compound & space group & system & method & remark & result & measured \\
\hline
monoclinic Ti$_{3}$W & P2$_{1}$/m & - & DFT-r2SCAN & - & bulk modulus 137 GPa & - \\
trigonal Ca$_{2}$Sc$_{6}$S$_{9}$ & P$\bar{3}$1m & - & r2SCAN+rVV10 & - & density 3.14 g/cm³; energy above competing phases 23 meV/atom; cohesive energy 5.65 eV/atom; states at Fermi level 0.33 per eV per atom & - \\
monoclinic GeAs$_{2}$Te$_{4}$ & C2/m & (001) surface & r2SCAN+rVV10 & - & ionization potential 4.48 eV & - \\
Be2(BO3)F & R32 & - & DFT-r2SCAN & - & formation energy -3.01 eV per atom & - \\
hexagonal HgW$_{6}$O$_{18}$ & P6 & - & DFT-r2SCAN & - & net magnetic moment 0.00 μB per atom & - \\
monoclinic ordered RuTe$_{1.5}$Se$_{0.5}$ & P2$_{1}$ & - & DFT-HSE06 & - & net magnetic moment 0.00 μB per atom & - \\
cubic PtSe$_{2}$ & Fd$\bar{3}$m & - & DFT-HSE06 & - & net magnetic moment 0.00 μB per atom & - \\
rhombohedral MgSb$_{2}$(BF$_{4}$)$_{2}$F$_{6}$ & R3 & - & r2SCAN, static, by perturbation theory & - & powder-averaged static d 1.49 pm/V; largest static d for like polarisations 2.16 pm/V & - \\
α-ZrNCl & Pmmn & - & DFT-r2SCAN & - & formation energy -2.08 eV per atom & - \\
stibiocolumbite (NbSbO$_{4}$) & - & - & G₀W₀@r2SCAN (with r2SCAN's spin-orbit coupling added) & - & theoretical least direct gap by G0W0 with spin-orbit coupling 4.17 eV; theoretical excess of the least direct gap over the band gap by G0W0 with spin-orbit coupling 0.12 eV & - \\
chalcopyrite-type CuPN$_{2}$ & - & - & DFT-HSE06 & - & theoretical least direct gap 3.66 eV & - \\
monoclinic Sb$_{4}$B$_{2}$O$_{9}$ & P2$_{1}$ & - & DFT-HSE06 & without LO-TO splitting & highest zone-center phonon frequency 1482 cm⁻¹ & - \\
AlGe2Te & P-3m1 & - & r2SCAN+rVV10 & - & shear modulus 25 GPa; Young's modulus 60 GPa & - \\
rhombohedral AgFeO$_{2}$ & R$\bar{3}$m & temperature: 300 & Boltzmann equation in PET-OMat, on a structure that the potential relaxed and DFT didn't & - & mean lattice thermal conductivity at 300 K by the Boltzmann equation in a learned potential 20.04 W/(m K); lattice thermal conductivity in its best direction at 300 K by the Boltzmann equation in a learned potential 25.99 W/(m K); lattice thermal conductivity in its worst direction at 300 K by the Boltzmann equation in a learned potential 17.06 W/(m K); ratio of the best direction's lattice thermal conductivity to the worst's at 300 K by the Boltzmann equation in a learned potential 1.52; mean lattice thermal conductivity with one isotope of each element at 300 K by the Boltzmann equation in a learned potential 20.24 W/(m K); mean width of the phonons, as a share of their frequency, at 300 K by the Boltzmann equation in a learned potential 1.62 % & - \\
Co3CuAl4Si2 & P-3m1 & - & DFT-r2SCAN & - & volume 12.9 Å³ per atom & - \\
monoclinic La$_{2}$(SeO$_{3}$)$_{3}$ & Cc & - & DFT-r2SCAN & - & volume 15.4 Å³ per atom & La2(SeO3)3 (Pnma): volume 15.13 Å³/atom (300 K, diffraction) \\